Simulation summary

Calculations on LaScO2Se (space group Cmcm) with MACE-MPA-0 (machine-learned potential) yield a cell volume per atom of 18 Å³ per atom.
With GGA-PBEsol, we obtain for Ti2InN (space group R-3m) a cell volume per atom of 14 Å³ per atom.
Calculations on Ag2HgGeO4 (space group Fmm2) with GGA-PBEsol yield a cell volume per atom of 15 Å³ per atom.
Calculations on AgBiTe2 (space group P4/mmm) with PET-OMAD-S (machine-learned potential) yield a cell volume per atom of 29 Å³ per atom. In the lab, AgBiTe2 (P-3m1) shows a volume of 29.89 Å³/atom (diffraction).